First-principles data

With r2SCAN meta-GGA, we obtain for InZn₂Sb₂ (I4/mmm) (under biaxial strain of -2.4% in the (110) plane) a volume of 25.0 Å³ per atom.
Calculations on bismuthinite (Bi₂S₃) with r²SCAN+D3(BJ) yield a volume of 25.0 Å³ per atom. Experiment gives it a volume of 25.11 Å³/atom (diffraction).
With r2SCAN meta-GGA, we obtain for NiPd₃Ti₂Ge₃ (Amm2) (under biaxial strain of -1.5% in the (001) plane) a volume of 14.9 Å³ per atom.
Calculations on InIrPdCa₂ (Pmmn) (Pmmn atomic arrangement with 0% mixed pairs) with DFT (PBEsol) yield a volume of 22.0 Å³ per atom.
Calculations on Ti3WRu3Co (P4mm) with DFT-LDA (remark: doubtful) yield a volume of 13.5 Å³ per atom.
Calculations on PtRhScMg (P-42m) with DFT (PBEsol) yield a volume of 15.8 Å³ per atom.
Calculations on C₂N₄O₄Te₃ (C2/c) with r²SCAN+D3(BJ) yield a volume of 17.5 Å³ per atom.
Calculations on scheelite-type VLuO₄ (uniaxial [110] strain of +3%) with DFT (PBEsol) yield a volume of 11.3 Å³ per atom. Experimentally, unstrained VLuO4 (I41/amd) has a volume of 12.80 Å³/atom (298 K, diffraction).
With r²SCAN+SOC, we obtain for HgLi₂Br₄ (Ama2) a volume of 28.8 Å³ per atom.
With rev-vdW-DF2, we obtain for GeSb4S7 (P-3m1) a volume of 23.5 Å³ per atom.
With PET-OMat-S (machine-learned potential), we obtain for CaBe2Ge2-type Ir₂YSi₂ (uniaxial [001] strain of -2.4%) a volume of 16.7 Å³ per atom. Measurements on unstrained Ir2YSi2 (P4/nmm) find a volume of 16.12 Å³/atom (293 K, diffraction).
With r²SCAN+rVV10, we obtain for Ga₂Co₂Se₅ (P-3m1) a volume of 20.5 Å³ per atom.
Calculations on GaCdCo₂Ir₂Ti₂ (P-4m2) with r2SCAN meta-GGA (remark: doubtful: the run may have ended in a false, metastable or unconverged electronic or spin state) yield a volume of 13.9 Å³ per atom.
With vdW-DF2, we obtain for Hf2ScN (R3m) a volume of 18.5 Å³ per atom.
With r2SCAN meta-GGA, we obtain for PtN₂ (Pa-3) (under biaxial strain of -0.8% in the (001) plane) a volume of 9.2 Å³ per atom.
Calculations on C7BrF4N (Pna21) (at 3 GPa) with r²SCAN+D3(BJ) yield a volume of 12.0 Å³ per atom. Measurements on C7BrF4N (Pna21) at ambient pressure find a volume of 14.34 Å³/atom (180 K, diffraction).
With DFT (PBEsol), we obtain for CoGaGe (P4/nmm) (-1.2% biaxial strain in the (001) plane) a volume of 13.7 Å³ per atom.
With DFT (PBEsol), we obtain for ordered Zn₄Al₀.₅Ga₀.₅ (C2/m) a volume of 14.7 Å³ per atom.
Calculations on LaCoO3 (Imma) (at 6 GPa) with PET-OMat-S (machine-learned potential) yield a volume of 11.0 Å³ per atom. Experimentally, LaCoO3 (Pm-3m) at ambient pressure has a volume of 11.15 Å³/atom (diffraction).
With DFT (PBEsol), we obtain for Hf2CSe (P63/mmc) (+0.8% biaxial strain in the (0001) plane) a volume of 15.7 Å³ per atom.
Calculations on SrNdPd2As2 (Imm2) with DFT (PBEsol) yield a volume of 21.7 Å³ per atom.
Calculations on ZrTiV3Pt (R3m) with PET-OMat-S (machine-learned potential) yield a volume of 16.0 Å³ per atom.
Calculations on Cu₆Ta₇ (R-3m) with ADP (force field) yield a volume of 15.6 Å³ per atom.
Calculations on Bi₂Pb₅OSe (P4/mmm) with AM05 yield a volume of 30.0 Å³ per atom.